Sn₂PtS₄Se₂ (C2/m, no. 12), (100) biaxial strain, ε = +1% by rev-vdW-DF2 -> V/N 23.1 Å³/atom
RbCrS₂ (R3m, no. 160) by DFT (PBEsol) -> net magnetic moment μ 0.75 μ_B/atom
CaZnSn (P6₃/mmc, no. 194) by DFT (r2SCAN) -> heat of formation -0.57 eV atom⁻¹
CuAl3P2Se2 (P-4m2) by LAK (remark: doubtful) -> orientationally averaged effective hole mass (harmonic average) 0.794 m₀
Ti₃NiPd₂Ge₃ (Amm2, no. 38) by MACE-MPA-0 (machine-learned potential) -> lowest ω_opt(Γ) (< 0 if imaginary) 87.49 1/cm
hexagonal yttrium oxide (P3̄m1, no. 164) by mBEEF -> V/N 13.7 Å³/atom; vs measured: Y2O3 (Ia-3): volume 15.07 Å³/atom (298 K, diffraction)
trimanganese silicide (Pm3̄n, no. 223), in the Mo₃Si lattice by DFT (PBEsol) -> net magnetic moment μ 1.80 μ_B/atom
ScPdCuZn (F4̄3m, no. 216) by LAK -> density of states within about 0.2 eV of the Fermi energy 0.506 states/eV per atom, mean Fermi velocity ⟨vF⟩ 6.404 10⁵ m/s
Sc6Pt4AlGa (C2/m) by AM05 (remark: doubtful: it includes the strain energy of another functional's geometry) -> heat of formation -0.98 eV atom⁻¹
palladium (R3̄m, no. 166) by hybrid DFT (HSE06) (remark: doubtful) -> mean Fermi velocity ⟨vF⟩ 3.233 10⁵ m/s
strontium uranate (R3̄m, no. 166) by N12 -> computed band-gap energy 1.91 eV
cadmium sulfide (P4₂/mnm, no. 136) by MACE-MPA-0 (machine-learned potential) -> V/N 27.7 Å³/atom; vs measured: CdS (F-43m): volume 24.81 Å³/atom (diffraction)
Sr₈Co₃Ru (Pm3̄m, no. 221), in the Sr₈RuIr₃ lattice by DFT (r2SCAN) (remark: doubtful: the run may have ended in a false, metastable or unconverged electronic or spin state; without LO-TO splitting) -> top zone-centre optical mode 398 1/cm
TlGa₂AlAs₄ (I4̄2m, no. 121) by DFT (PBEsol) -> elastic modulus C44 45.55 GPa, Poisson's ratio (Voigt–Reuss–Hill average) 0.264, longitudinal sound velocity vl (polycrystalline) 4.375 km s⁻¹, S-wave velocity of the polycrystalline material 2.476 km s⁻¹, ΘD (elastic) 282.8 K
CsKAsH (P3m1, no. 156) by DFT-LDA (remark: doubtful: it relaxed to a cell whose proportions differ from the given one's by over 8%) -> computed band-gap energy 0.76 eV
Al₄P₃As (Amm2, no. 38) by DFT (PBEsol) -> orientationally averaged effective hole mass (harmonic average) 0.319 m₀, shear modulus (VRH average) 44.17 GPa, E_VRH 112.6 GPa, Poisson's ratio (Voigt–Reuss–Hill average) 0.274, theoretical Vickers hardness (Hv, empirical model) 6.670 GPa
SrPdAuAg (I4̄m2, no. 119), in the CaPdAuAg lattice by hybrid DFT (HSE06) -> density of states within about 0.2 eV of the Fermi energy 0.203 states/eV per atom, mean Fermi velocity ⟨vF⟩ 10.08 10⁵ m/s
FeB-type hafnium monosilicide by hybrid DFT (HSE06) -> density of states within about 0.2 eV of the Fermi energy 0.132 states/eV per atom
Mg₅S₃Se₂ (Cm, no. 8), (001) biaxial strain, ε = +2.4% by DFT (PBEsol) (remark: without LO-TO splitting) -> top zone-centre optical mode 345 1/cm
Cs₂AgCl (R3m, no. 160) by MACE-MPA-0 (machine-learned potential) -> shear modulus (VRH average) 3.49 GPa, E_VRH 9.13 GPa, elastic modulus C11 9.78 GPa, elastic modulus C12 5.12 GPa, elastic modulus C13 6.96 GPa, elastic modulus C33 18.73 GPa
Ca₂LaTaO₆ (R3̄, no. 148), (0001) biaxial strain, ε = +1.6% by MACE-MPA-0 (machine-learned potential) -> V/N 15.1 Å³/atom
NaAgPbSnCl₆ (R3, no. 146) by DFT (r2SCAN) -> density 3.936 g/cm³, average nearest-neighbor distance 2.714 Å, cell parameter a 7.265 Å, lattice constant c 18.54 Å, average distance from Na to its 6 nearest neighbors 2.790 Å, average distance from Ag to its 6 nearest neighbors 2.786 Å
Pd₅Sn (C2/m, no. 12), (010) biaxial strain, ε = -1.5% by DFT (PBEsol) -> lowest ω_opt(Γ) (< 0 if imaginary) 99.49 1/cm
calcium iodide (P6̄2m, no. 189) by DFT-LDA -> V/N 31.8 Å³/atom